Q: What does r²SCAN give for an isolated sheet of ordered GaTe0.5Se0.5 (remark: doubtful)?
A: The IP is 5.76 eV.

Q: What does PW91 give for a (001)-oriented surface of fcc Pb (9.8 Å thick film)?
A: The mean density of states in a window of roughly ±0.2 eV centred on E_F is 0.442 states/eV per atom.

Task: estimate the PET-OMat-S (machine-learned potential) result for GaIn2Sb3 (space group #119).
Answer: cell volume per atom 34.3 A^3/atom

Q: What does GGA-PBEsol give for a neutral Hf vacancy in ordered Hf0.5Ti0.5O2 (space group #31) (24-atom supercell, referenced to the pure elements) (remark: doubtful: it includes the strain energy of another functional's geometry)?
A: The defect formation energy is 16.98 eV.

Task: estimate the PET-OMat-S (machine-learned potential) result for W2TaN3 (space group #187).
Answer: ΔE_f -0.53 eV atom⁻¹

Q: What does PBE+SOC give for a (100)-oriented surface of SnPb (space group #51) (7.1 Å thick film)?
A: The mean density of states in a window of roughly ±0.2 eV centred on E_F is 0.486 states/eV per atom.

Q: What does PET-OMAD-S (machine-learned potential) give for ordered Al0.5In0.5GaS3 (space group #146)?
A: The K_0 is 88 GPa.

Task: estimate the GGA-PBEsol result for a (10-10)-oriented surface of Pd2Si (space group #189) (5.6 Å thick film).
Answer: mean density of states in a window of roughly ±0.2 eV centred on E_F 0.288 states/eV per atom

Task: estimate the BLYP result for hexagonal Ta5Si3.
Answer: mean density of states in a window of roughly ±0.4 eV centred on E_F 0.627 states/eV per atom

Task: estimate the r²SCAN result for the (11-20) surface of SnGe2 (space group P3m1) (8.5 Å film, hydrogen-capped).
Answer: excess energy per unit surface area vs. the bulk and free H2 molecules 0.349 J m-2

Task: estimate the GGA-PBE result for Ga substituting for Zn in Mg3ZnO4 (space group Pm-3m) (1 in 4) (remark: doubtful).
Answer: net spin magnetic moment per cell 0.327 μ_B and maximum atom-resolved spin moment 0.049 μ_B

Q: What does GGA-PBEsol give for a Mn-on-W substitution (site 1 of 2) in Mo2W2TaC5 (space group #156) (25% Mn substitution)?
A: The mean density of states in a window of roughly ±0.4 eV centred on E_F is 0.345 states/eV per atom.

Q: What does WC give for a neutral O vacancy (site 1 of 3) in VTa3O8 (space group #65) (24-atom supercell, referenced to the pure elements) (remark: doubtful: it includes the strain energy of another functional's geometry)?
A: The defect formation energy is 6.28 eV.

Task: estimate the PBE+D3 result for the (11-20) surface of rhombohedral CsGeBr3 (space group R3m) (8.0 Å film) (remark: doubtful: it includes the strain energy of another functional's geometry).
Answer: γ_surf 0.19 J m-2

Measurements on BN (P-6m2) find an optical gap of 5.83 eV (film, 1 layer, UV-vis absorption).
Task: estimate the DFT-LDA result for an isolated sheet of BN (space group #187) (N = 3 layers).
Answer: computed VBM–CBM gap 4.24 eV

Task: estimate the r²SCAN result for a (010)-oriented surface of Zr4CN3 (space group #12) (4.9 Å thick film).
Answer: WF 2.92 eV

Q: What does DFT-LDA give for a Lu-on-Hf substitution in 1T-HfSe2 (space group #164) (substituted fraction x = 1/9) (remark: doubtful: it includes the strain energy of another functional's geometry)?
A: The substitutional energy is -0.29 eV.

Task: estimate the DFT-LDA result for a neutral Mo vacancy (site 1 of 2) in ordered W0.25Mo0.75Se2 (space group #187) (36-atom supercell, referenced to the pure elements) (remark: doubtful: it includes the strain energy of another functional's geometry).
Answer: defect formation energy 5.34 eV

Task: estimate the DFT-LDA result for a (001)-oriented surface of Sn4Pt (space group #68) (9.6 Å thick film).
Answer: avg. NN distance r_NN 2.665 angstrom, film thickness t from the outermost nuclear positions 8.425 angstrom and minimum distance between any two atoms 2.624 angstrom

Q: What does GGA-PBEsol give for a (001)-oriented surface of rock-salt CsCl (3.5 Å thick film)?
A: The γ_surf is 0.11 J m-2.

Q: What does GGA-PBEsol give for In6Al2Te7S (space group Amm2)?
A: The cell volume per atom is 29.6 A^3/atom.

Task: estimate the SevenNet-0+D3(BJ) (machine-learned potential) result for SrTeO3 (space group #11).
Answer: K_0 44 GPa

Task: estimate the GGA-PBEsol result for a (11-20)-oriented surface of Al2InAs3 (space group #156) (4.1 Å thick film).
Answer: EA 3.74 eV

Q: What does PET-OMat-S (machine-learned potential) give for a (10-10)-oriented surface of Al5Mo (space group #182) (4.2 Å thick film)?
A: The γ_surf is 1.83 J m-2.

Q: What does GGA-PBE give for a (100)-oriented surface of MoSiO4 (space group #65) (12.7 Å thick film)?
A: The mean density of states in a window of roughly ±0.2 eV centred on E_F is 0.187 states/eV per atom.

Task: estimate the rSCAN result for ordered Hf2.5Ti0.5MoN2 (space group #5) (remark: doubtful: it includes the strain energy of another functional's geometry).
Answer: ΔE_mix vs. Imm2 Ti3MoN2 and Imm2 Hf3MoN2 17.48 meV atom⁻¹

Q: What does PBE+D2 give for an isolated sheet of ZrNCl (space group #166) (N = 2 layers)?
A: The IP is 6.60 eV.

Task: estimate the PBE+D3(BJ) result for GaSbSe2Te (space group R3m).
Answer: ΔE_f -0.25 eV atom⁻¹

Task: estimate the BLYP result for La2SrO4 (space group #63).
Answer: computed VBM–CBM gap 2.86 eV

Task: estimate the SevenNet-l3i5 (machine-learned potential) result for the (100) surface of Co2NiSi6 (space group Immm) (7.6 Å film).
Answer: γ_surf 1.47 J m-2

Task: estimate the GGA-PBEsol result for a Bi-on-Ge substitution (site 3 of 3) in ordered Sn0.5Si2Ge1.5C (space group #8) (substituted fraction x = 1/9).
Answer: mean density of states in a window of roughly ±0.4 eV centred on E_F 0.109 states/eV per atom

Task: estimate the GGA-PBE result for a (0001)-oriented surface of TiGe (space group #194) (15.2 Å thick film).
Answer: avg. NN distance r_NN 2.526 angstrom, film thickness t from the outermost nuclear positions 12.89 angstrom and minimum distance between any two atoms 2.482 angstrom